compound, space group, system, lab value, theory, result
MnGeTe₂, Pmmm, -, -, LDA, net magnetic moment 0.0 μB per atom
In2Ga2PSbAs2, C2, +1% uniaxial strain along [010], -, PBE, "energy relative to the unstrained cell 0.467 meV/atom; uniaxial stress, positive in tension 0.583 GPa"
rock salt SnAs, -, -, -, PBEsol, density of states within about 0.2 eV of the Fermi level 0.335 states/eV per atom; mean Fermi velocity 14.29 10⁵ m/s
BaCdOS, R3m, -, -, PBE, density 5.473 g/cm³; mean distance to the nearest neighbour 2.597 Å; lattice constant a 4.067 Å; lattice constant c 18.92 Å; mean distance from the Cd site to its 6 nearest neighbours 2.749 Å
reidite (ZrSiO₄), I4₁/a, -, ZrSiO4 (I41/amd): band gap 7.1 eV (estimate from synchrotron-excited luminescence spectra), PBE0@PBE, computed band gap 7.1 eV
rock salt PbS, -, -, band gap 0.41 eV (direct), AM05, computed band gap 0.3 eV
Hf₃Nb₂C₅, R3̄m, -, -, LDA, density of states within about 0.2 eV of the Fermi level 0.246 states/eV per atom
chalcopyrite ZnSiAs₂, I4̄2d, (100) in-plane biaxial strain of -3%, -, mBJ, hole mass (harmonic mean over directions) 0.239 m_e